Calculated properties

According to PBEsol, Au2CoO2S2Sr2 [I4/mmm, no. 139] (remark: without LO-TO splitting) has a highest Γ-point phonon frequency of 466 cm-1.
At the PET-OMAD-S (machine-learned potential) level, BaCu2Ge2La [P4mm, no. 99] shows a bulk modulus K of 40 GPa.
At the MS0 level, BaPtP [P-6m2] shows a calculated band gap of 0.00 eV. When BaPtP (P213) is measured, the band gap is 0 eV (a metal, no gap).
According to r2SCAN, Ca2GaPt2 [Immm, no. 71] has a ρ(300 K) of 18.8 micro-ohm cm.